Simulation summary

Crystal  Symmetry  Case  Theory  Computed band gap [eV]  expt.
TeSbBr  P3m1  -  rev-vdW-DF2  0.7  -
Mg2PbS3  P-3m1  -  M05  2.5  -
boron bromide (BBr₃)  P6₃/m, hexagonal  at 1 gigapascals  TASK  4.9  -
Cl2 N1 Na5  R3̄m, rhombohedral  -  LC-ωPBE  5.3  -
Cl1 F1 I1 Lu1  R3m, rhombohedral  at the lattice parameters of LaFClI  r2SCAN+D3(BJ)  3.8  -
stannite copper cadmium tin selenide  I4̄2m, tetragonal  -  DFT-HSE06  0.7  band gap = 0.96 eV (tetragonal)
Ga1 Ge2 Sb1  I4̄2d, tetragonal  at 4.5 gigapascals  mTASK  0.7  -
B1 Co2 In2 La1  P4/mmm, tetragonal  -  AM05  0.0  -
Al1 N3 Sc2  P3̄m1, trigonal  biaxially strained by -1.5% in the (0001) plane, cell otherwise fixed  DFT-HSE06  1.4  -
platinum ditelluride (PtTe₂)  I4/mmm, tetragonal  -  DFT-HSE06  0.0  PtTe2 (layered 1T, P-3m1): band gap = 0.5 eV (monolayer, scanning tunneling spectroscopy)
aluminum arsenide (AlAs)  P4₂/mnm, tetragonal  -  DFT-PBEsol  1.3  AlAs (F-43m): band gap = 2.16 eV (298 K)
Mo2TiTe6  R-3  on the lattice of Hf2TiTe6  DFT-HSE06  0.0  -
YGeS  P4/nmm  -  DFT-HSE06  0.0  -
Be1 Te3 Zn2  P3m1, trigonal  at 2 gigapascals  r2SCAN+SOC  2.0  -
SrAg2Ge2  I4/mmm  on the lattice of SrNi2Ge2  DFT-HSE06  0.0  -
wurtzite CdSe  P63mc  -  DFT-HSE06  1.6  band gap = 1.74 eV (hexagonal)
ZnS  P3m1  -1.5% biaxial strain in the (10-10) plane, other dimensions held  DFT-HSE06  3.4  unstrained ZnS (β, F-43m): band gap = 3.66 eV
Al3 Ga4 In1 N8  R3m, rhombohedral  -  r2SCANh+SOC  2.2  -
B3 magnesium selenide  -  +2% equibiaxial strain in (110)  DFT-r2SCAN  3.1  unstrained MgSe (zincblende, F-43m): band gap = 4.0 eV
ordered In₀.₂Al₀.₈N  R3̄m, rhombohedral  at 12 gigapascals  r2SCAN+rVV10  3.9  In0.2Al0.8N (alloy, P63mc): band gap = 4.44 eV (film, in the basal plane, 300 K, spectroscopic ellipsometry)
K2 Mg2 S4 Sr1  C2/m, monoclinic  -  SCAN0  4.5  -
Al2 As1 In1 P2  I4̄m2, tetragonal  at the lattice parameters of InAl₂P₂Sb  DFT-HSE06  2.0  -
C1 Ge1 Mo2  R3m, rhombohedral  -  r2SCAN+SOC  0.0  -
Al1 Au1 Ta1  P6₃/mmc, hexagonal  -  DFT-HSE06  0.0  -
Cl6 Na1 Rb1 Te1  P312, trigonal  uniaxial ε_[11̄00] = -3.6%, ε_⊥ = 0  vdW-DF-cx  3.1  -
As4 Ga7 Sb3  R3m, rhombohedral  at 8 gigapascals  DFT-HSE06  0.6  -
Ti4InC2Se  P-6m2  -  DFT-r2SCAN  0.0  -
Zn5S3Te2  C2  -3% uniaxial strain along [010]  DFT-PBEsol  1.5  -
Mg2 N4 Si1 Sn1  I4̄2m, tetragonal  at 4 gigapascals  DD-RSH-CAM  3.5  -
Ca1 Cd1 Mg2 O4  Cmmm, orthorhombic  +3% equibiaxial strain in (001)  DD-RSH-CAM  4.9  -
I2 Pb1 S2 Sn2  C2/m, monoclinic  -  DFT-HSE06  1.9  -
rock-salt cadmium(II) sulfide  -  -  rSCAN  0.6  CdS (P63mc): band gap = 2.5 eV (298 K)